ordered BaMg₀.₅Cd₁.₅Ge₂ (C222, No. 21) by GGA-PBEsol (remark: without LO-TO splitting) -> highest phonon wavenumber at q = 0 (without LO–TO splitting) 238 cm⁻¹
Sr₂Au₂CoO₂S₂ (I4/mmm, No. 139) by r²SCAN (remark: without LO-TO splitting) -> highest phonon wavenumber at q = 0 (without LO–TO splitting) 468 cm⁻¹
Pb₃CdTe₄ (Pmmm, No. 47) by r²SCAN (remark: without LO-TO splitting) -> highest phonon wavenumber at q = 0 (without LO–TO splitting) 115 cm⁻¹
Mn2As (P4/nmm), +3% uniaxial strain along [100], other dimensions held by r²SCAN (remark: without LO-TO splitting) -> highest phonon wavenumber at q = 0 (without LO–TO splitting) 254 cm⁻¹
WCu₄ (R3̄m, No. 166) by PET-OMat-S (machine-learned potential) (remark: without LO-TO splitting) -> highest phonon wavenumber at q = 0 (without LO–TO splitting) 240 cm⁻¹
LiN₃ (lithium azide) (I4/mcm, No. 140) by DFT-LDA (remark: without LO-TO splitting) -> highest phonon wavenumber at q = 0 (without LO–TO splitting) 2139 cm⁻¹; vs experimental value: LiN3 (C2/m): highest zone-centre phonon 2092 cm⁻¹ (infrared-active asymmetric azide stretch)
L10 AuCu (P4/mmm), +2% uniaxial strain along [110], other dimensions held by HSE (remark: without LO-TO splitting) -> highest phonon wavenumber at q = 0 (without LO–TO splitting) 177 cm⁻¹
NaLi₂MoF₆ (R3̄, No. 148), +3% uniaxial strain parallel to [0001] by LC-ωPBE (remark: without LO-TO splitting) -> highest phonon wavenumber at q = 0 (without LO–TO splitting) 529 cm⁻¹
HfZr₄Au (P4/mmm, No. 123) by HSE (remark: without LO-TO splitting) -> highest phonon wavenumber at q = 0 (without LO–TO splitting) 194 cm⁻¹
GaSe (gallium(II) selenide) (C2/m, No. 12) by PET-MAD-S 1.6+D3(BJ) (machine-learned potential) (remark: without LO-TO splitting) -> highest phonon wavenumber at q = 0 (without LO–TO splitting) 314 cm⁻¹; vs experimental value: GaSe (ε, P-6m2): highest zone-centre phonon 307.8 cm⁻¹ (298 K, A1' mode, Raman)
AuLiCuPSe4 (I-4), +1.5% uniaxial strain along [001], other dimensions held by GGA-PBEsol (remark: without LO-TO splitting) -> highest phonon wavenumber at q = 0 (without LO–TO splitting) 373 cm⁻¹
Sc2RuNi (Fm-3m) by DFT-LDA (remark: without LO-TO splitting) -> highest phonon wavenumber at q = 0 (without LO–TO splitting) 277 cm⁻¹
bismuthinite (bismuth(III) sulfide), biaxial ε_∥ = +0.75%, (100) plane by rVV10 (remark: without LO-TO splitting) -> highest phonon wavenumber at q = 0 (without LO–TO splitting) 278 cm⁻¹
chalcostibite copper antimony disulfide, -1.6% uniaxial strain parallel to [010] by MACE-MPA-0 (machine-learned potential) (remark: without LO-TO splitting) -> highest phonon wavenumber at q = 0 (without LO–TO splitting) 303 cm⁻¹; vs experimental value: CuSbS2 (orthorhombic chalcostibite, Pnma): highest zone-centre phonon 332 cm⁻¹ (film, Raman spectroscopy)
Ti₄NiAg (Cmmm, No. 65) by HSE (remark: without LO-TO splitting) -> highest phonon wavenumber at q = 0 (without LO–TO splitting) 329 cm⁻¹
OsP₄ (osmium tetraphosphide) (C222₁, No. 20) by GGA-PBEsol (remark: without LO-TO splitting) -> highest phonon wavenumber at q = 0 (without LO–TO splitting) 536 cm⁻¹
HfIrCu (Cmcm, No. 63), biaxial ε_∥ = -1.5%, (010) plane by r²SCAN (remark: without LO-TO splitting) -> highest phonon wavenumber at q = 0 (without LO–TO splitting) 249 cm⁻¹
BeZnS2 (P-4m2), +1.5% biaxial strain in the (001) plane by GGA-PBEsol (remark: without LO-TO splitting) -> highest phonon wavenumber at q = 0 (without LO–TO splitting) 553 cm⁻¹
CsCo₂P₂ (I4/mmm, No. 139) by GAM (remark: without LO-TO splitting) -> highest phonon wavenumber at q = 0 (without LO–TO splitting) 404 cm⁻¹
antifluorite lithia, +4.5% uniaxial deformation along [001], cell otherwise fixed by BEEF-vdW (remark: without LO-TO splitting) -> highest phonon wavenumber at q = 0 (without LO–TO splitting) 516 cm⁻¹; vs experimental value: unstrained Li2O (antifluorite, Fm-3m): highest zone-centre phonon 520 cm⁻¹ (powder, Raman spectroscopy)
WHfSe3Te (P3m1) by r²SCAN+rVV10 (remark: without LO-TO splitting) -> highest phonon wavenumber at q = 0 (without LO–TO splitting) 286 cm⁻¹
ordered Hf₀.₅Ti₀.₅Au (P4mm, No. 99), biaxial ε_∥ = -2.25%, (001) plane by PET-MAD-S 1.6 (machine-learned potential) (remark: without LO-TO splitting) -> highest phonon wavenumber at q = 0 (without LO–TO splitting) 245 cm⁻¹
HfNbCN (P4/mmm) by BEEF-vdW (remark: without LO-TO splitting) -> highest phonon wavenumber at q = 0 (without LO–TO splitting) 561 cm⁻¹
Ti₃RuRh₂ (P4/mmm, No. 123) by GGA-PBEsol (remark: without LO-TO splitting) -> highest phonon wavenumber at q = 0 (without LO–TO splitting) 276 cm⁻¹